Compound, lab value, Method, Computed smallest direct gap [eV]
2H-MoTe2, smallest direct gap = 1.06 eV (spectroscopic ellipsometry), M08-HX, 3.364